{"formula": "ScNiH4", "sg": "P4/mmm", "xc": "r2SCAN", "net moment [μB per atom]": 0.00}
{"formula": "TlBSe3", "sg": "Cc", "xc": "r2SCAN+rVV10", "shear modulus [GPa]": 13, "Young's modulus [GPa]": 34}
{"formula": "Cs2LaBr5", "sg": "Pnma", "xc": "HSEsol", "computed band gap [eV]": 5.40}
{"formula": "K4Ru2OCl10", "sg": "I4/mmm", "xc": "r2SCAN+rVV10", "computed band gap [eV]": 0.75}
{"formula": "NaCuMn2F8", "sg": "P2", "xc": "r2SCAN", "energy of formation [eV per atom]": -2.65}
{"formula": "SbSBr", "sg": "Pnma", "xc": "HSE06", "computed band gap [eV]": 2.41, "measured": "band gap = 2.2 eV"}
{"formula": "Mo9H", "sg": "I-4m2", "xc": "r2SCAN", "net moment [μB per atom]": 0.00}
{"formula": "LaMnCo4", "sg": "Cmmm", "xc": "PBE", "largest atomic moment [μB]": 3.35, "magnetisation [T]": 1.14, "size of the spin polarisation at Fermi level [%]": 67, "lead of parallel spins over the best other order [meV per magnetic atom]": 79}
{"formula": "BaVRuH6", "sg": "Fdd2", "xc": "r2SCAN", "largest atomic moment [μB]": 1.83, "magnetisation [T]": 0.32, "lead of parallel spins over the best other order [meV per magnetic atom]": 6}
{"formula": "Ba3Fe4MoO12", "sg": "P1", "xc": "r2SCAN+U", "density [g/cm³]": 4.59, "energy above competing phases [meV/atom]": 22}
{"formula": "anatase HfO2", "xc": "r2SCAN", "density [g/cm³]": 8.32, "energy above competing phases [meV/atom]": 33, "cohesive energy [eV/atom]": 7.78, "measured": "HfO2 (monoclinic, P21/c): cohesive energy = 7.81 eV per atom (atomization enthalpy at 298 K, thermochemical cycle); HfO2 (phase not stated): density = 10.108 g/cm³ (X-ray diffraction)"}
{"formula": "RbFeF3", "sg": "C2/m", "xc": "r2SCAN", "density [g/cm³]": 4.36, "energy above competing phases [meV/atom]": 28, "cohesive energy [eV/atom]": 4.27}
{"formula": "LiCu3Fe4O12", "sg": "Im-3", "xc": "r2SCAN", "net moment [μB per atom]": 0.61}
{"formula": "MnIr3Al2", "sg": "P-3m1", "xc": "r2SCAN", "volume [Å³ per atom]": 13.6}
{"formula": "LiTcO3", "sg": "R3c", "xc": "r2SCAN", "density [g/cm³]": 5.17, "energy above competing phases [meV/atom]": 44, "cohesive energy [eV/atom]": 5.08, "states at Fermi level [per eV per atom]": 0.32}
{"formula": "LiV3O6", "sg": "P21/c", "xc": "r2SCAN", "largest atomic moment [μB]": 1.32, "magnetisation [T]": 0.50, "size of the spin polarisation at Fermi level [%]": 100, "lead of parallel spins over the best other order [meV per magnetic atom]": 8}